Simulation summary

A two-dimensional crystal of Hf2TiS5Se (Cm) (1 layer) was studied in HISS, where its theoretical minimum direct band gap equals 1.743 eV.

Within LDA (VWN), a two-dimensional crystal of CaGe2As2 (R-3m) (1 layer) is found to have a theoretical minimum direct band gap of 0.894 eV.

Within HLE16, the (11-20) SrPb2Te3 surface (P-3m1) (4.6 Å film) is found to have a theoretical minimum direct band gap of 2.557 eV.

Within PBEsol, the (010) TlTaSe3 surface (Pnma) (3.6 Å film) is found to have a theoretical minimum direct band gap of 0.860 eV.

Measurements on SrBiO2Cl (Cmcm) find a band gap of 3.5 eV (powder). Within HSE06, SrBiO2Cl (P2_1/m) is found to have a theoretical minimum direct band gap of 5.105 eV.

LaO3 (Cmcm) was studied in HISS (remark: doubtful), where its theoretical minimum direct band gap equals 0.647 eV.

Within HSE06, the (100) ordered Sc0.2In0.6Al0.2N surface (Imm2) (5.1 Å film) (remark: doubtful: the cell's symmetry or starting geometry may have kept it from a lower structure) is found to have a theoretical minimum direct band gap of 0.654 eV.

When bulk LiInS2 (Pna21) is measured, the band gap is 3.59 eV (298 K). Within HSE06, the (100) orthorhombic lithium indium disulfide surface (3.4 Å film) is found to have a theoretical minimum direct band gap of 3.527 eV.

Within HSE06, the (10-10) Sc2Zn2O5 surface (P-3m1) (8.3 Å film) is found to have a theoretical minimum direct band gap of 3.463 eV.

BeCu2I4 (I-42m) was studied in HSE06, where its theoretical minimum direct band gap equals 3.655 eV and its mh* (harmonic average over directions) equals 0.648 m₀.

The (010) surface of La4N2O3 (C2/m) (7.3 Å film) was studied in r2SCAN, where its theoretical minimum direct band gap equals 1.814 eV.

Within HSE03, the (100) Ba2ThAg2Se5 surface (C2/m) (12.7 Å film) is found to have a theoretical minimum direct band gap of 1.831 eV.

Ag2AlF5 (Immm) was studied in HSE06, where its theoretical minimum direct band gap equals 3.751 eV.

The (10-10) surface of InSbTe2 (R-3m) (6.4 Å film) was studied in HISS, where its theoretical minimum direct band gap equals 0.509 eV.

Within SCAN, the (100) lanthanum diselenide surface (Immm) (4.3 Å film) is found to have a theoretical minimum direct band gap of 1.990 eV.

Experimentally, bulk AlSb (F-43m) has a smallest direct gap of 2.21 eV (298 K). Within HISS+SOC, the (100) aluminium antimonide surface (P4_2/mnm) (11.2 Å film) is found to have a theoretical minimum direct band gap of 0.771 eV.

Within HSE06, ordered Sn0.4Ge0.2Si0.4 (C2/m) (remark: doubtful) is found to have a theoretical minimum direct band gap of 0.426 eV.

In the lab, YTaN2O (alloy, Pnma) shows a band gap of 2.1 eV (diffuse reflectance). Within r2SCAN, YTaN2O (Pmc2_1) is found to have a theoretical minimum direct band gap of 3.016 eV.

In experiments on bulk Cu2CdGeS4 (orthorhombic wurtzite-like, Pmn21), the band gap is 2.05 eV (quoted from earlier experiment). the (100) stannite copper cadmium germanium sulfide surface (8.2 Å film) was studied in HSE06, where its theoretical minimum direct band gap equals 1.483 eV.

Within HSE06, the (010) Y2ScAlO6 surface (P2_1/c) (8.3 Å film) is found to have a theoretical minimum direct band gap of 4.851 eV.

Within HSE06, BaSn2O3 (C2/c) is found to have a theoretical minimum direct band gap of 2.285 eV.

Within HSE06+D3, a two-dimensional crystal of YInI6 (C2) (2 layers) is found to have a theoretical minimum direct band gap of 2.723 eV.

Within r2SCAN, Ca2SnSe4 (Pbam) is found to have a theoretical minimum direct band gap of 0.549 eV.

the (010) ThTlTe2Br surface (P2_1/m) (8.9 Å film) was studied in N12-SX, where its theoretical minimum direct band gap equals 2.428 eV.